Formula; Space group; measured; Functional; Volume [Å³ per atom]
Mn2Ta Laves phase; -; volume 13.26 Å³/atom (diffraction); OFR2; 13
C15 ScIr2; Fd-3m; volume 16.53 Å³/atom (diffraction); HSE06 hybrid DFT; 16